First-principles data

When FePO3F (Cmc21) is calculated with r²SCAN+U, the volumetric mass density is 3.57 g cm⁻³. We ran DFT-r2SCAN on AuCs (P$\bar{6}$2m, No. 189) and found that its enthalpy of formation is -0.3 eV atom⁻¹. We ran r²SCAN+rVV10 on NaCaOs4P4 (P4/mmm) and found that its net magnetic moment μ is 0.0 μ_B/atom. We ran DFT-r2SCAN on Na2MgSi (P4/nmm) and found that its volume per atom is 21 Å³ per atom. We ran r²SCAN+U on Ni$_7$O$_8$ (Fm$\bar{3}$m, No. 225) and found that its largest atomic magnetic moment is 1.66 μB, its magnetic polarization J is 0.00 T and its magnetic energy difference ΔE = E$_{other}$ − E$_{FM}$ (lowest-energy other order) is -106.6 meV per magnetic atom. When SnCo$_2$Na$_2$Se$_5$ (C2, No. 5) is calculated with BEEF-vdW, the theoretical smallest valence-to-conduction band separation at the same k-point is 0.68 eV. When Cu3GaTiSe4 (P-43m) is calculated with HSE06 under pressure (with r²SCAN's cells and pressures), the derivative of the HSE06 energy gap with respect to ln V is 5.56 eV and the derivative of the minimum direct HSE06 bandgap with respect to ln V is 5.56 eV. When Be$_4$MoTi (F$\bar{4}$3m, No. 216) is calculated with DFT-r2SCAN, the volumetric mass density is 4.69 g cm⁻³, the formation energy with respect to competing phases is 39 meV per atom, the cohesion energy is 4.51 eV atom⁻¹ and the N(E$_F$) is 0.49 per eV per atom. When PbNaAs (P6$_3$mc, No. 186) is calculated with DFT-r2SCAN, the enthalpy of formation is -0.4 eV atom⁻¹. We ran DFT-r2SCAN on Ni$_6$Si$_2$As (P$\bar{6}$2m, No. 189) and found that its net magnetic moment μ is 0.0 μ_B/atom. When Mn$_2$La$_2$Si$_2$C (C2/m, No. 12) is calculated with DFT-r2SCAN, the largest atomic magnetic moment is 2.78 μB, the magnetic polarization J is 0.00 T, the modulus of the electron spin polarization P(E$_F$) is 0.0 % and the magnetic energy difference ΔE = E$_{other}$ − E$_{FM}$ (lowest-energy other order) is -217.4 meV per magnetic atom. When molysite (FeCl$_3$) (R$\bar{3}$, No. 148) is calculated with DFT-r2SCAN, the net magnetic moment μ is 0.0 μ_B/atom. We ran HSEsol on CsRbAu2I6 (Cm) and found that its theoretical smallest valence-to-conduction band separation at the same k-point is 1.55 eV, its volumetric mass density is 5.44 g cm⁻³ and its formation energy with respect to competing phases is 36 meV per atom. We ran DFT-r2SCAN on Y2Zn17 (R-3m) and found that its net magnetic moment μ is 0.0 μ_B/atom. When AlSeCl7 (R3m) is calculated with r²SCAN+D4, the enthalpy of formation is -1.1 eV atom⁻¹. We ran DFT-HSE06 on AuCsSe (Cmcm, No. 63) and found that its theoretical smallest valence-to-conduction band separation at the same k-point is 2.78 eV, its volumetric mass density is 5.89 g cm⁻³ and its formation energy with respect to competing phases is -21 meV per atom. We ran DFT-r2SCAN on Ni$_4$Zr$_3$Sb$_4$ (P$\bar{4}$3m, No. 215) and found that its net magnetic moment μ is 0.0 μ_B/atom. We ran DFT-r2SCAN on NbGaO$_4$ (P2$_1$2$_1$2, No. 18) and found that its theoretical smallest valence-to-conduction band separation at the same k-point is 2.79 eV. We ran DFT-r2SCAN on Cu$_2$PO$_4$Cl (P2$_1$/c, No. 14) and found that its mass of O$_2$ liberated in step 1 per unit mass of starting material is 2.5 %. We ran diffusion Monte Carlo on cohesion (with LDA's fixed nodes) on ScCa$_3$As$_3$ (R3c, No. 161) and found that its E$_{coh}$ (DMC) is 3.91 eV atom⁻¹. We ran DFT-r2SCAN on CsScSnO4 (C2/m) and found that its modulus of rigidity (G) is 30 GPa and its Young's modulus E is 78 GPa. When Li$_3$SCl (R3c, No. 161) is calculated with DFT-r2SCAN, the net magnetic moment μ is 0.0 μ_B/atom. As measured, CuSiO3 (dehydrated dioptase, R-3) has a band gap of 3.52 eV (powder, 300 K, UV-VIS reflectance). We ran DFT-HSE06 on CuSiO$_3$ (Pmma, No. 51) and found that its theoretical band gap E$_g$ is 4.6 eV. When Nb$_3$Cr$_2$Na$_5$O$_{10}$ (P$\bar{6}$m2, No. 187) is calculated with DFT-r2SCAN, the largest atomic magnetic moment is 2.41 μB, the magnetic polarization J is 0.00 T and the magnetic energy difference ΔE = E$_{other}$ − E$_{FM}$ (lowest-energy other order) is -40 meV per magnetic atom.